Calculated properties

tetragonal BaHfSn2O6 (P4mm)
functional: r2SCANh
calculated smallest direct gap: 4.262 eV

monoclinic Rb2Na3Br5 (C2/m), uniaxial strain ε = +1% along [001]
functional: B1WC
calculated smallest direct gap: 5.119 eV

alpha-quartz SiO2 (P3221), +4.5% shear strain between [0001] and [11-20]
functional: PBEsol+D3(BJ)
calculated smallest direct gap: 6.032 eV
experimental value: unstrained SiO2 (P42/mnm): optical gap = 8.75 eV (single crystal, 290 K, optical absorption threshold)

trigonal Cu2GaInO4 (P-3m1)
functional: rSCAN
calculated smallest direct gap: 1.444 eV

tetragonal Tl2NbO3F (I4mm), uniaxial strain ε = -0.5% along [100]
functional: M06-2X
calculated smallest direct gap: 6.407 eV

trigonal Pb2CdBr6 (P-31m)
functional: DSH
calculated smallest direct gap: 4.373 eV

orthorhombic Ge2TiSiO8 (Pmmm)
functional: DD-r2SCANH
calculated smallest direct gap: 3.612 eV

orthorhombic CaZrO3 (Pnma)
functional: DFT-r2SCAN
calculated smallest direct gap: 4.558 eV

CdI2-type silicon disulfide
functional: HSE06+D3(BJ)
calculated smallest direct gap: 2.877 eV
median energy of the optical transitions: 7.471 eV

As2O3 (R3m), -2% uniaxial strain along [1-100]
functional: rev-vdW-DF2
remark: doubtful: it relaxed to a cell whose proportions differ from the given one's by over 8%
calculated smallest direct gap: 2.603 eV
experimental value: unstrained As2O3 (monoclinic, P21/c): band gap = 4.0 eV

monoclinic Si2H7NS (Cc), under biaxial strain of +0.75% in the (001) plane
functional: rVV10
calculated smallest direct gap: 2.812 eV

orthorhombic Al8N2P4SbAs (Fmm2), uniaxial strain ε = +1.5% along [001]
functional: DFT-r2SCAN
calculated smallest direct gap: 0.513 eV